* MoFeB (Cmcm): DFT-r2SCAN volume 10.8 Å³ per atom
* Ti-Mn-Al compound TiMn₄Al₃ (P4/mmm): DFT-r2SCAN volume 14.2 Å³ per atom
* Y-Ga-Al compound Y₂Ga₆Al (P3̄m1): DFT-r2SCAN volume 18.8 Å³ per atom
* Lu-Fe compound LuFe₂ (P6₃/mmc): DFT-r2SCAN volume 15.8 Å³ per atom
* CaCoP₂O₇ (P2₁/c): r²SCAN+U volume 12.0 Å³ per atom [lab value: CaCoP2O7 (P-1): volume = 11.65 Å³/atom (diffraction)]
* Li-W-Rh compound Li₃WRh₄ (I4/mmm): DFT-r2SCAN volume 12.8 Å³ per atom
* W-Ru-Ir compound W₂RuIr (Pmma): DFT-r2SCAN volume 14.8 Å³ per atom
* FrPN2 (C2/c): DFT-r2SCAN volume 20.8 Å³ per atom